Ga2AlN2P in P3m1, #156, (0001) in-plane biaxial strain of +1.5%, no out-of-plane cell relaxation
functional: GGA-PBE
theoretical band gap: 0.00 eV

Sc5InN6 (scandium indium nitride) in Cmmm, #65, +4.5% shear deformation between [100] and [001]
functional: LDA
remark: doubtful: the gap is so narrow that the bands may be crossed or inverted
theoretical band gap: 0.12 eV

HfZrO4 in Cmmm, +1% uniaxial strain along [100]
functional: GLLB-SC
theoretical band gap: 6.64 eV

Ge4SSe2Te in Pm, #6, uniaxial strain ε = +1.2% along [100]
functional: PBE0@PBE
theoretical band gap: 1.72 eV

Fe2PtNi5 intermetallic in P4/mmm, #123
functional: LDA
theoretical band gap: 0.00 eV

Sr2TiPbO6 (strontium titanium lead oxide) in P4/mmm, #123
functional: HSE
theoretical band gap: 1.33 eV

H4MgCdO4, 2D sheet
functional: GGA-PBEsol
theoretical band gap: 2.51 eV

ordered Hg0.5Zn0.5S in P3m1, #156, uniaxial strain ε = -0.8% along [0001]
functional: HSE06@PBE
theoretical band gap: 1.34 eV

Si2N2O in Cmc21, +3% biaxial strain in the (001) plane, other dimensions held
functional: HSE06@PBE
theoretical band gap: 6.00 eV

TaRu2Ag intermetallic in Fm-3m, #225
functional: rSCAN
theoretical band gap: 0.00 eV

Ga8TeSe7 in P3m1, -1.6% biaxial strain in the (0001) plane
functional: PBE+D3(BJ)
theoretical band gap: 0.54 eV

full-Heusler Li2NaSb in Fm-3m
functional: GGA-PBE
theoretical band gap: 0.73 eV

Ge2SiN4 in Pm, #6, under biaxial strain of +1% in the (001) plane
functional: PBE+D3(BJ)
theoretical band gap: 2.91 eV

ordered Si0.625Ge0.375 in P-43m, #215
functional: GW (G0W0@PBEsol)
theoretical band gap: 0.88 eV

Pb2CdSn3Te6 (lead cadmium tin telluride) in P4/mmm, #123, uniaxial strain ε = -0.5% along [110]
functional: GGA-PBEsol
theoretical band gap: 0.00 eV

Ga3Al2BN6 in Cm, #8, 2 GPa
functional: HSE06@PBE
theoretical band gap: 4.46 eV

Cs2NaAlF6 (cesium sodium aluminum fluoride) in Fm-3m, #225
functional: PBE0@PBE
theoretical band gap: 10.05 eV

α-CsCl in Pm-3m, #221, under biaxial strain of +0.75% in the (110) plane
functional: GW (G0W0@PBE)
theoretical band gap: 7.44 eV
experimental value: unstrained CsCl (CsCl type, Pm-3m): band gap = 8.3 eV (mostly low-temperature values)

Ag2SnPbI6 (silver tin lead iodide) in P4/m, #83
functional: HSEsol
theoretical band gap: 0.63 eV

c-BN, uniaxial strain ε = +3% along [111]
functional: HSE
theoretical band gap: 5.84 eV
experimental value: unstrained BN (zincblende, F-43m): band gap = 6.22 eV

Zn2SiO4-II
functional: HSE06@PBE
theoretical band gap: 4.69 eV
experimental value: Zn2SiO4 (willemite, R-3): band gap = 5.4 eV

K2AgCl3 (potassium silver chloride) in P-3m1, #164
functional: GW (G0W0@PBE)
theoretical band gap: 4.89 eV

4H-SnSe2, under biaxial strain of -4.5% in the (0001) plane
functional: PBEsol+D3
theoretical band gap: 0.00 eV
experimental value: unstrained SnSe2 (1T layered hexagonal (trigonal), P-3m1): band gap = 1.0 eV (optical absorption)

ZnSn3O4 (zinc tin oxide) in I4mm, #107, uniaxial strain ε = +2% along [001]
functional: PBE+D3(BJ)
theoretical band gap: 1.29 eV

CuAu-ordered GaP0.5As0.5, under biaxial strain of +1% in the (100) plane
functional: GGA-PBE
theoretical band gap: 0.62 eV
experimental value: unstrained GaP0.5As0.5 (alloy, F-43m): band gap = 2.0 eV (300 K)

Fe5Pt3Ni2 in P4/mmm, +0.75% uniaxial strain along [100]
functional: GGA-PBE
theoretical band gap: 0.00 eV

NiAl7 intermetallic in P-6m2, #187, (0001) in-plane biaxial strain of +2.25%, no out-of-plane cell relaxation
functional: GGA-PBE
theoretical band gap: 0.00 eV

Ir3Cu5 intermetallic in Cmm2, #35
functional: GGA-PBEsol
theoretical band gap: 0.00 eV

CdAs2 (cadmium arsenide) in I4122, #98, under biaxial strain of +1% in the (001) plane
functional: PBE0
theoretical band gap: 1.76 eV
experimental value: unstrained CdAs2 (I4122): band gap = 0.99 eV (300 K, optical absorption)

ordered Si0.5Ge0.5 in Cm, #8, uniaxial strain ε = +3% along [100]
functional: LDA
remark: doubtful: the gap is so narrow that the bands may be crossed or inverted
theoretical band gap: 0.12 eV
experimental value: Si0.5Ge0.5 (alloy, amorphous): optical gap = 1.43 eV (film, hydrogenated a-Si,Ge:H, about 50 at.% Ge, magnetron sputtered, Tauc plot)

ordered ZnS0.5Se0.5 in P3m1, #156, 1.5 GPa
functional: HSE
theoretical band gap: 2.82 eV

Al in R-3m, #166
functional: r²SCAN
theoretical band gap: 0.00 eV
experimental value: Al (phase not stated): band gap = 0 eV (a metal, no gap)